Calculated properties

| Crystal | Symmetry | System | Theory | Result | lab value |
|---|---|---|---|---|---|
| CaHg2F6 | P-62m | - | r2SCAN+rVV10 | ρ$_{calc}$ 8.30 g cm⁻³; cohesive energy 3.55 eV/atom | - |
| CoGeAs | P21/c | - | r²SCAN | formation energy per atom -0.11 eV/atom | - |
| Au$_5$C$_4$Ta$_6$ | P3m1, #156 | - | r²SCAN | formation energy per atom -0.48 eV/atom | - |
| TiV2O4(OH)2 | Pnma | - | r2SCAN+U | formation energy per atom -2.35 eV/atom | - |
| Ni2MnGa | I4/mmm | - | r²SCAN | bulk elastic modulus 166 GPa | Ni2MnGa (L2_1, Fm-3m): bulk modulus 146 GPa |
| Ca$_{15}$O$_{16}$Os | P4/mmm, #123 | - | the study of doping limits (r2SCAN, against HSE06's band edges) | p-type doping limit relative to the valence band maximum -1.98 eV; n-type Fermi-level pinning position below the conduction band edge 3.74 eV | - |
| Ru2VGe | Fm-3m | - | GGA-PBEsol | shear elastic modulus 118 GPa; Young modulus 308 GPa | - |
| Mg4Ni3O8 | Cmmm | (101) surface | r²SCAN | E$_{surf}$ 1.11 J/m^2 | - |
| Mo$_4$N$_8$Sc$_3$ | P6$_3$/mmc, #194 | - | r²SCAN | ρ$_{calc}$ 6.55 g cm⁻³; formation energy with respect to competing phases -39 meV/atom; cohesive energy 6.12 eV/atom; density of states at the Fermi level 0.44 per eV per atom | - |
| plumbic oxide | Pa-3, #205 | - | r²SCAN | mean atomic volume 16.4 Å³/atom | PbO2 (P42/mnm): volume 13.88 Å³/atom (diffraction) |
| IrPd2Sb2Te | Pnma | - | r²SCAN | bulk elastic modulus 123 GPa | - |
| FGaO$_2$Rb$_2$ | Pna2$_1$, #33 | - | HSE | calculated minimum direct energy gap 4.11 eV; calculated band gap including spin-orbit coupling 4.11 eV | - |
| (010) InMg$_2$N$_4$Sb surface | Pmn2$_1$, #31 | - | r²SCAN | ionization potential 5.11 eV | - |
| InN$_2$Nb | P6$_3$/mmc, #194 | - | HSEsol | calculated minimum direct energy gap 1.70 eV; calculated band gap including spin-orbit coupling 0.65 eV; ρ$_{calc}$ 8.80 g cm⁻³; formation energy with respect to competing phases 249 meV/atom | - |
| (211) RuV$_2$ surface | I4/mmm, #139 | - | r²SCAN | work function Φ 4.02 eV | - |
| SbTeSe4 | P2/m | (001) surface | r2SCAN+D4 | E$_{surf}$ 0.15 J/m^2 | - |
| Ca$_2$CuIr | R3m, #160 | - | r2SCAN+rVV10 | mean formation energy of a set of vacancies 1.74 eV | - |
| (01-12) AgNaO$_4$Sc$_2$ surface | P-3m1, #164 | - | r2SCAN+rVV10 | ionization potential 4.85 eV | - |
| (001) Al$_{39}$Hf$_2$Ti$_{19}$ surface | Pmmm, #47 | - | r²SCAN | E$_{surf}$ 1.70 J/m^2 | - |
| CrIn$_{28}$Mg$_3$N$_{32}$ | P3m1, #156 | - | HSE | calculated E$_{gap}$ 1.07 eV | - |
| As$_2$CdLi$_4$MgTe | P3m1, #156 | - | r2SCAN+rVV10 | shear elastic modulus 29 GPa; Young modulus 70 GPa | - |
| (01-12) GeRh$_3$Tm$_2$ surface | R-3m, #166 | alternate slab termination | r²SCAN | E$_{surf}$ 1.67 J/m^2 | - |
| HfTe | P4/nmm, #129 | - | r2SCAN+rVV10, harmonic | min ω$_{opt}$(Γ) (r2SCAN, < 0 if imaginary) 66 cm^-1; highest Γ-point phonon frequency without LO-TO splitting (r2SCAN) 154 cm^-1; r2SCAN minimum phonon frequency ω$_{min}$ over cell-doubling modes (< 0 if imaginary) 28 cm^-1; frequency of the most unstable phonon mode from r2SCAN (negative, or 0 if all modes are stable) 0 cm^-1; highest phonon frequency calculated with r2SCAN 176 cm^-1; mean phonon wavenumber at the r²SCAN level 118 cm^-1 | - |
| yttrium sesquioxide | Pn-3m, #224 | - | r²SCAN | shear elastic modulus 71 GPa; Young modulus 184 GPa | Y2O3 (Ia-3): shear modulus 67 GPa, Young's modulus 173 GPa (polycrystal, 293 K) |